Calculated properties

K2BaTe2 (space group No. 36) / r2SCAN+rVV10 / calculated density: 3.98 g/cm^3 / energy relative to the most stable decomposition products: 38 meV per atom / cohesive energy Ec: 3.35 eV atom⁻¹
Ba4CuAlSb4 (space group No. 23) / r2SCAN+rVV10 / volume: 35 Å^3/atom
Te2SO7 (space group Pmn21) / the learned potential PET-MAD, at its own relaxed structure and not DFT's / V0 (MLIP-relaxed structure): 14.78 Å^3/atom / MLIP formation energy (MLIP-relaxed structures): -1.196 eV atom⁻¹ / energy relative to competing phases from a machine-learning potential at its own optimized geometries: -50 meV per atom [experimental value: volume 14.33 Å³/atom (diffraction)]
Mg2TiVN4 (space group I-4m2), double counting: fixed, bands: r2scan, kelvin: 600 / r2SCAN+DMFT at 600 K with a fixed double counting / magnetic-ion PDOS normalized to the total DOS at the poorer DMFT gap edge (0 when the gap is absent or determined by a wide band): 0.00 %
BaAg2MnO6 (space group C2/m) / r2SCAN / maximum on-site magnetic moment: 2.45 Bohr magnetons / magnetic polarization J: 0.00 T / E(lowest non-FM order) − E(FM): -4 meV per magnetic atom
Sr3Sn2S7 (space group Pbam) / r2SCAN+rVV10 / shear modulus: 29 GPa / E-modulus: 73 GPa
Co7PtB (space group No. 216) / r2SCAN / magnetic moment: 1.3 μ_B/atom
Be6SiC4 (space group No. 115) / HSE06 / calculated bandgap energy: 1.7 eV
La3Mg4Sb5O21(201) surface (space group No. 1) / r2SCAN+U (remark: may be polar) / surface energy: 1.4 J m-2
BaCoTe3 (space group No. 14) / r2SCAN / magnetic moment: 0.0 μ_B/atom
Pd3Sn2S2 (space group No. 166) / r2SCAN+rVV10 / shear modulus: 28 GPa / E-modulus: 76 GPa
YAu3O6 (space group No. 166) / r2SCAN / calculated density: 7.65 g/cm^3 / energy relative to the most stable decomposition products: 99 meV per atom / cohesive energy Ec: 4.16 eV atom⁻¹
VAg2As2 (space group C2/m) / r2SCAN+rVV10 / E_form: -0.2 eV atom⁻¹
barium carbonate (BaCO3) (space group No. 189), (0001) surface / r2SCAN (remark: perhaps lowered by a distortion) / surface energy: 0.2 J m-2
Be3BO4 (space group No. 111) / HSE06 / calculated bandgap energy: 6.0 eV
GaNbWS5 (space group P1) / r2SCAN+rVV10 / E_form: -1.0 eV atom⁻¹
V3Ni (space group No. 223) / r2SCAN / calculated density: 7.03 g/cm^3 / energy relative to the most stable decomposition products: -41 meV per atom / cohesive energy Ec: 4.84 eV atom⁻¹ / DOS(EF): 0.96 per eV per atom
ZnSnO (space group No. 1) / r2SCAN+rVV10 / calculated bandgap energy: 0.0 eV
Zn4Ge5As6Te (space group No. 216) / r2SCAN / shear modulus: 40 GPa / E-modulus: 101 GPa
MnInAl2 (space group No. 129) / r2SCAN / E_form: -0.2 eV atom⁻¹
In9B (space group C2/m) / r2SCAN / magnetic moment: 0.0 μ_B/atom
Ni3IrO5 (space group No. 14) / r2SCAN+U / calculated density: 8.59 g/cm^3 / energy relative to the most stable decomposition products: 67 meV per atom / DOS(EF): 0.16 per eV per atom
niccolite (nickel monoarsenide) / r2SCAN / energy released in the reaction with solid sulfur: 0.64 eV per S atom / mass of S taken up in step 1 relative to initial sample mass: 12.0 %
Co2HfSnO6 (space group No. 73) / r2SCAN+U+rVV10 / calculated bandgap energy: 2.2 eV
Hf2TiO5 (space group No. 1) / r2SCAN+U / magnetic moment: 0.2 μ_B/atom
MnInO(AsO4) (space group No. 15) / r2SCAN / E_form: -1.7 eV atom⁻¹
CuSeS3 (space group No. 1) / r2SCAN+rVV10 / volume: 22 Å^3/atom
TaMo4C (space group No. 99) / r2SCAN / calculated density: 11.24 g/cm^3 / energy relative to the most stable decomposition products: 13 meV per atom / cohesive energy Ec: 6.57 eV atom⁻¹ / DOS(EF): 0.44 per eV per atom
digallium monoxide (Ga2O) (space group No. 29) / r2SCAN / volume: 16 Å^3/atom
CaTi2C14S4 (space group No. 2), j: 0.2, double counting: fixed, bands: pbesol, kelvin: 600 / PBEsol+DMFT at 600 K with J = 0.2 eV and a fixed double counting / magnetic-ion PDOS normalized to the total DOS at the poorer DMFT gap edge (0 when the gap is absent or determined by a wide band): 0.00 %
Al2SnAs2 (space group R3m) / r2SCAN+rVV10 / volume: 24 Å^3/atom
Ti5CrIn2 (space group No. 140) / r2SCAN / volume: 18 Å^3/atom